First-principles data

compound  symmetry  system  expt.  functional  remark  result
gallium aluminum oxide (GaAlO3)  R3c  (11-20) surface, 9.8 Å thick film  GaAlO3 (alloy, R-3c): band gap 6.45 eV (film, XPS energy-loss onset)  PBEsol  -  calculated band gap 2.3 eV
hafnium titanium silicide (HfTiSi2)  Pmn21  (100) surface, 5.5 Å thick film  -  PBE  -  specific surface energy 1.9 J/m2
MnPtSb  F-43m  neutral Pt vacancy, 24-atom cell, from the pure elements  -  r2SCAN  -  formation energy E_f 2.1 eV
Ga2CO  R3m  (11-20) surface, 9.9 Å thick film  -  r2SCAN  doubtful: the cells may differ in a second way, such as a distortion that only some of them made, so their differences needn't come from the stated change  ionization potential 4.6 eV
Al3GaTe2SeS  P3m1  -  -  PBE+D3(BJ)  -  cell volume per atom 26 Å³/atom
orthorhombic TiNiSi  Pnma  (100) surface, 6.1 Å thick film  -  PBE  doubtful: it includes the strain energy of another functional's geometry  specific surface energy 2.7 J/m2
Ta4NbWC2N4  Imm2  -  -  PET-OMAD-S (machine-learned potential)  -  transverse sound velocity vt of the polycrystalline aggregate 3.624 km s⁻¹; Debye temperature from elastic constants 533.6 K
Fe3CoB4  Amm2  -  -  r2SCAN  -  electronic DOS in a window of about ±0.4 eV centered on the Fermi energy 0.625 states/eV per atom; spin polarisation in the vicinity of the Fermi level -37.65 %; maximum local spin moment 1.797 μB
SrAlSi  P-6m2  Sb substituting for Si, 1 in 8  -  PBE  -  electronic DOS in a window of about ±0.4 eV centered on the Fermi energy 0.392 states/eV per atom
Ga4AsSb3  R3m  Si substitutional on Ga (site 3 of 4), Si doping level: 25%  -  PBE  -  unit-cell edge length a 4.382 Å; unit-cell parameter c 41.42 Å; average distance from the dopant site to its 4 nearest neighbors 2.645 Å; atomic volume change ΔΩ/Ω0 0.898 %
Pt-Ni-Cu-Al compound PtNiCuAl2  P3m1  (11-20) surface, 6.1 Å thick film  -  PBEsol  -  E_vac − EF 4.7 eV
hafnium ruthenium titanium nitride (HfRuTiN3)  Imm2  -  -  rev-vdW-DF2  doubtful: it includes the strain energy of another functional's geometry  E_form -1.2 eV/atom
Cu2Sb  P4/nmm  Zn substituting for Cu (9-fold site), 1 in 16  -  RPBE  -  electronic DOS in a window of about ±0.4 eV centered on the Fermi energy 0.277 states/eV per atom
aluminum tantalum niobium oxide (Al2TaNbO8)  Cm  -  -  PBE  -  crystallographic density Dx 5.141 g/cm3; average nearest-neighbor distance 1.845 Å; unit-cell edge length a 16.18 Å; length of lattice vector b 3.610 Å; unit-cell parameter c 5.040 Å; conventional unit cell angle β 90.05 deg
zirconium vanadium tungsten silicide (Zr2VW3Si3)  Amm2  -  -  PET-OMat-S (machine-learned potential)  -  transverse sound velocity vt of the polycrystalline aggregate 3.124 km s⁻¹; Debye temperature from elastic constants 411.0 K
CsCl-type AlRu  -  (110) surface, 8.4 Å thick film  -  LDA  -  average nearest-neighbor distance 2.547 Å; extent of the slab's atomic coordinates along the surface normal 6.276 Å; smallest interatomic separation 2.541 Å
C15 ZrW2  -  neutral Zr vacancy, supercell of 24 atoms  -  revPBE  -  electronic DOS in a window of about ±0.4 eV centered on the Fermi energy 0.763 states/eV per atom
TaSb3O8F4  Fmmm  -  -  PBEsol  -  mean nearest-neighbour (NN) distance of antimony for a coordination number of 6 1.950 Å
CdBiO2Cl  P21/m  2D form, number of layers: 1  -  PBE0@PBE  -  calculated band gap 5.0 eV
Ge3N4 (germanium(IV) nitride)  -  slab model of the (0001) surface, approximately 8 Å thick, with P on the outermost N sites  -  PBE  -  average nearest-neighbor distance 1.838 Å; geometric thickness (center to center of the outermost atoms) 8.689 Å; nearest-neighbor distance between a substituted site and the rest of the film 2.361 Å
CsCuCl2Br  Cmcm  -  -  r2SCAN+D3(BJ)-ATM  -  electronic DOS in a window of about ±0.2 eV centered on the Fermi energy 0.595 states/eV per atom; spin polarisation in the vicinity of the Fermi level -99.47 %; maximum local spin moment 0.565 μB
Sn2GeS2Se4  -  neutral Sn antisite on the Se site (site 3 of 4) in a sheet, supercell of 27 atoms  -  LDA  -  ionization potential 5.2 eV
AlH3 (aluminium hydride)  Pnnm  (100) surface, 8.1 Å thick film  -  PBE  -  ionization potential 5.5 eV
HfSnS2Se2  Pm  -  -  PBE+D3(BJ)  -  E_form -0.9 eV/atom